Simulation summary

With r2SCAN+rVV10, we obtain for Cs$_2$TlTaSe$_4$ in I-42m a calculated VBM–CBM gap of 2.56 eV.

With r²SCAN, we obtain for Ca$_2$RuO$_4$ in Pbca a calculated VBM–CBM gap of 0.56 eV.

With HSE06, we obtain for high-pressure UO$_3$ a calculated VBM–CBM gap of 3.75 eV. When UO3 (Pm-3m) is measured, the band gap is 2.17 eV (experimental value quoted from Idriss).

Calculations on Hg$_2$As$_3$Br in C2/c with HSE06 yield a calculated VBM–CBM gap of 1.46 eV.

With HSEsol, we obtain for ZnTe in P4$_2$/mnm a calculated VBM–CBM gap of 2.33 eV. In the lab, ZnTe (phase not stated) shows a band gap of 2.26 eV (300 K, direct; zincblende and wurtzite not distinguished).

With HSE06, we obtain for ordered Sr$_{0.75}$Ca$_{0.25}$O in R-3m a calculated VBM–CBM gap of 4.83 eV.

Calculations on TeF$_4$ in I4$_1$/amd with r2SCAN+rVV10 yield a calculated VBM–CBM gap of 3.13 eV.

With r²SCAN, we obtain for Hf$_3$NbOs$_4$ in I4/mmm a calculated VBM–CBM gap of 0.00 eV.

With HSE06, we obtain for SrLuScO$_4$ in Cmc2$_1$ a calculated VBM–CBM gap of 4.56 eV.

Calculations on Au$_3$Cd in Pm-3n (non-spin-polarized) with r²SCAN yield a calculated VBM–CBM gap of 0.00 eV.

With HSE06, we obtain for Na4OI2 in I4/mmm a calculated VBM–CBM gap of 3.66 eV.

Calculations on EuPtBi in P6$_3$/mmc with r²SCAN yield a calculated VBM–CBM gap of 0.00 eV.